Computed values

compound  space group  system  theory  remark  result  lab value
Pt2AgCu3  Pm, #6  -  EAM (force field)  -  lowest optical-branch frequency at the BZ center (negative for an imaginary mode) 63.53 cm⁻¹  -
Ni9Al3C  P4/mmm, #123  (001) in-plane biaxial strain of -2.4%  GGA-PBE  -  cell parameter a 3.619 angstrom; c-axis lattice parameter 10.86 angstrom; crystallographic density Dx 7.254 g/cm3; mean NN distance 2.232 angstrom; shortest Ni nearest-neighbour distance 1.810 angstrom; maximum first-shell Ni–neighbour separation r_max 2.559 angstrom  -
Nb2TiVSi4  Pmm2, #25  +2.4% uniaxial strain parallel to [100]  GGA-PBEsol  -  cell parameter a 3.348 angstrom; length of lattice vector b 7.672 angstrom; c-axis lattice parameter 4.558 angstrom; crystallographic density Dx 5.630 g/cm3; mean NN distance 2.545 angstrom; shortest V nearest-neighbour distance 2.503 angstrom  -
geikielite (MgTiO3)  -  (0001) in-plane biaxial strain of -2%  GLLB-SC  -  calculated band-gap energy 5.91 eV  unstrained MgTiO3 (geikielite, R-3): band gap = 3.7 eV
Ti2MoRu3Si3  Amm2  -  r²SCAN  -  average volume per atom 14.1 Å³/atom  -
KBiHf2O6  Fm-3m  -  r²SCAN  doubtful  harmonic mean of the directional hole effective masses 1.607 mₑ  -
ordered W0.5Mo0.5O3  P4/mmm, #123  -  r²SCAN  doubtful  effective mass of electrons 0.23 mₑ  -
Au2Ag3Cu3  P4mm, #99  -  EAM (force field)  -  single-crystal elastic constant C44 57.49 GPa  -
ordered MgSn0.5Si0.5O3  R3, #146  -  GGA-PBE  -  single-crystal elastic constant C33 252.6 GPa; single-crystal elastic constant C44 73.04 GPa; Voigt-Reuss-Hill Poisson ratio ν_VRH 0.259; polycrystalline longitudinal sound velocity 7.680 km/s; polycrystalline shear wave velocity 4.383 km/s; θD from the mean sound velocity 666.7 K  -
L10 NiFe  -  initial space group Cmmm  GGA-PBEsol  -  enthalpy of formation -0.05 eV per atom  -
ScAlO3 perovskite  Pnma, #62  (010) in-plane biaxial strain of +1.5%  rigid-ion Morse (force field)  -  average volume per atom 9.6 Å³/atom  unstrained ScAlO3 (Pnma): volume = 9.30 Å³/atom (283 K, diffraction)
NbW2Mo  Cmm2, #35  (010) in-plane biaxial strain of -1%  PET-MAD-S 1.6 (machine-learned potential)  -  E_strain 3.548 meV atom⁻¹; average of the two in-plane principal stresses (tension taken as positive) -3.497 GPa  -